Calculated properties

Within r²SCAN+rVV10, the GeSi3C4(100) surface (I-42m, no. 121) is found to have a surface energy per unit area of 3.10 J/m2.

Rb3MgRh3Sn3O14 (P1) was studied in DFT (r2SCAN), where its density equals 4.92 g cm⁻³, its energy above the lowest-energy combination of other phases equals 27 meV/atom and its E_coh equals 4.53 eV atom⁻¹.

ZnYPO (R-3m, no. 166) was studied in DFT (r2SCAN), where its net spin moment equals 0.00 Bohr magnetons per atom.

potassium graphite (KC8) was studied in DFT (r2SCAN), where its net spin moment equals 0.00 Bohr magnetons per atom.

Within DFT (r2SCAN), the Zr3Mg2N5(301) surface (C2/m, no. 12) is found to have a work function Φ of 2.37 eV.

the Th5Mn2Ni2N9(001) surface (Immm, no. 71) was studied in r²SCAN+rVV10, where its work function Φ equals 2.14 eV.

CaAs (P-62m, no. 189) was studied in hybrid DFT (HSE06), where its theoretical smallest valence-to-conduction band separation at the same k-point equals 1.58 eV and its theoretical band gap with SOC equals 0.30 eV.

the CoTc3(012) surface (Pmmn, no. 59) was studied in DFT (r2SCAN), where its surface energy per unit area equals 3.02 J/m2.

CuAlCl4 (Pbca) was studied in HSE06+D3, where its theoretical smallest valence-to-conduction band separation at the same k-point equals 4.60 eV, its density equals 2.71 g cm⁻³ and its energy above the lowest-energy combination of other phases equals 7 meV/atom. Experimentally, CuAlCl4 (P-42c) has an optical gap of 4.3 eV (powder, diffuse reflectance edge).

BiMgZnO6As (P21/m, no. 11) was studied in DFT (r2SCAN), where its bulk elastic modulus equals 101 GPa.

IrNb4B4 (Immm, no. 71) was studied in DFT (r2SCAN), where its atomic volume equals 11.7 Å^3/atom.

Within DFT (r2SCAN), Hg10Zn6MoO18B (P1, no. 1) is found to have a density of 7.86 g cm⁻³, an energy above the lowest-energy combination of other phases of 156 meV/atom and an E_coh of 3.11 eV atom⁻¹.